Formula	Space group	System	Theory	Remark	Result	experiment
Zn3S2Se	#156	-1% biaxial strain in the (0001) plane	DFT-PBEsol	-	cell length a 3.810 Å; lattice constant c 19.03 Å; calculated density 4.710 g/cm^3; mean nearest-neighbor separation 2.336 Å; minimum distance from S to its nearest neighbors 2.307 Å; d_max from S to its first coordination shell 2.329 Å	-
β-ZnNi	#221	-	DFT-PBE	without LO-TO splitting	maximum zone-center phonon frequency (no LO-TO splitting) 237 cm⁻¹	-
InTe-II	-	-3% uniaxial strain along [001]	DFT-r2SCAN	-	calculated band gap 0.00 eV	unstrained InTe (tetragonal TlSe-type, I4/mcm): band gap 0.4 eV (77 K, scanning tunnelling spectroscopy)
ordered Sn0.125Si0.875C	#160	+3.6% shear strain between [0001] and [1-100]	GFN1-xTB (tight binding)	-	CBM effective mass 0.90 m_0	-
rock-salt NbC	Fm-3m	-	DFT-PBEsol	-	volume per atom 11.0 Å³ per atom	volume 11.16 Å³/atom (diffraction)
GeBi4Te7	#164	-1.5% uniaxial strain along [0001]	DFT-HSE06	-	calculated band gap 0.64 eV	unstrained GeBi4Te7 (P-3m1): band gap 0.21 eV (powder, temperature dependence of resistivity in the intrinsic region)
ordered Zr0.5Hf0.5O2	#123	-	MACE-MPA-0 (machine-learned potential)	-	E_f -3.55 eV atom⁻¹	-
NiSi	#216	-	DFT-PBEsol	doubtful: it includes the strain energy of another functional's geometry	relative energy vs. the P213 polymorph 756.2 meV per atom	-
GaAlInYO6	#146	-	DFT-PBEsol	-	volume per atom 10.7 Å³ per atom	-
GaSc3O6	#146	+1.2% uniaxial strain along [1-100]	DFT (LDA)	-	average lateral strain -0.418 %	-
Zr4Hf2CB5	#156	-	DFT-PBEsol	-	electronic DOS in a window of about ±0.4 eV centered on the Fermi energy 0.510 states/eV per atom	-
t-Se	-	-	DFT (LDA)	-	volume per atom 23.1 Å³ per atom	volume 26.10 Å³/atom (diffraction)